Crystal & Space group & System & Theory & Remark & Result & measured \\
\hline
MgSn2Cl6 & C2/m, No. 12 & - & vdW-DF-cx & - & calculated E_g^dir 3.383 eV & - \\
Ti2Ta2SSe7 & P3m1, No. 156 & - & r2SCAN+D3(BJ) & - & density of states N(E) averaged over approximately E_F ± 0.4 eV 0.403 states/eV per atom & - \\
Ba2Cd2As2O & I4/mmm, No. 139 & - & MACE-MPA-0 (machine-learned potential) & - & lowest ω_opt(Γ) (< 0 if imaginary) 17.93 1/cm & - \\
Ti5In4Ga & P4/mmm, No. 123 & -3% uniaxial strain along [110] & r2SCAN-L & - & calculated VBM–CBM gap 0.00 eV & - \\
Au2HgSiSe4 & I-42m & - & vdW-DF2 & without LO-TO splitting & maximum zone-center phonon frequency (no LO-TO splitting) 318 1/cm & - \\
HfTe & P4/nmm, No. 129 & - & optPBE-vdW & - & volume per atom 25.8 A^3/atom & - \\
CS14 & R-3m, No. 166 & - & r2SCAN+D3(BJ) & without LO-TO splitting & maximum zone-center phonon frequency (no LO-TO splitting) 1552 1/cm & - \\
Zr3O & P-31c, No. 163 & - & PBEsol & - & density of states N(E) averaged over approximately E_F ± 0.4 eV 0.581 states/eV per atom & - \\
ZrTi5S8 & Cmmm, No. 65 & - & MACE-MPA-0 (machine-learned potential) & - & volume per atom 16.9 A^3/atom & - \\
Sr2FeMoS6 & Fm-3m & - & r2SCAN+rVV10 & doubtful: it includes the strain energy of another functional's geometry & E_f -1.16 eV per atom & - \\
SnGe & C2/m, No. 12 & -1.2% biaxial strain in the (010) plane & PBEsol & doubtful & average band velocity magnitude at E_F 8.837 10⁵ m/s & - \\
BaBi & P-6m2, No. 187 & - & HSE06 & - & calculated VBM–CBM gap 0.00 eV & - \\
YPt2B2C & I4/mmm & +1% uniaxial strain along [001] & HISS+SOC & - & calculated VBM–CBM gap 0.00 eV & unstrained YPt2B2C (LuNi2B2C type, I4/mmm): band gap = 0 eV (a metal, no gap) \\
SnO2 (tin dioxide) & C2/m, No. 12 & - & r2SCAN & - & Debye temperature from elastic constants 421.9 K & SnO2 (rutile, P42/mnm): Debye temperature = 554.8 K (298 K, from elastic constants, Hill average of measured single-crystal constants) \\
HfPt2S6 & C2/m, No. 12 & - & PBEsol & - & calculated VBM–CBM gap 0.67 eV & - \\
PdAg2Se & Cmcm, No. 63 & -0.75% biaxial strain in the (001) plane & HSE06 & - & calculated VBM–CBM gap 0.00 eV & - \\
TiZnGa & P6_3/mmc, No. 194 & - & HSE06 & - & density of states N(E) averaged over approximately E_F ± 0.2 eV 0.221 states/eV per atom; isotropic shear modulus μ (Hill approximation) 85.31 GPa; VRH Young's modulus 207.3 GPa; elastic constant C11 238.4 GPa; elastic constant C12 81.73 GPa; elastic constant C13 57.40 GPa & - \\
LaPtGaSi & Cmcm, No. 63 & - & LDA & - & volume per atom 19.7 A^3/atom & - \\
MgTa2B6 & P6/mmm & - & HSE06 & - & calculated VBM–CBM gap 0.00 eV & - \\
Zn2AlNO2 & Cmc2_1, No. 36 & - & PBEsol & - & bulk modulus 159 GPa & - \\
Ti2SiGe & Pmmm, No. 47 & +3% shear strain between [001] and [100] & r2SCAN & - & nearest-neighbor distance averaged over all atoms 2.622 Å; min. Si–1NN distance 2.622 Å; distance from silicon to the furthest atom in its first coordination sphere 2.919 Å & - \\
YNi2Zn & Pmma & - & LAK & - & density of states N(E) averaged over approximately E_F ± 0.2 eV 0.678 states/eV per atom & - \\
Mg3P2O8 & Cmce, No. 64 & - & PBEsol & - & volume per atom 9.9 A^3/atom & Mg3P2O8 (P21/c): volume = 10.99 Å³/atom (diffraction) \\
Rb2KCu3As2 & R-3m, No. 166 & - & PBEsol & - & bulk modulus 25 GPa & - \\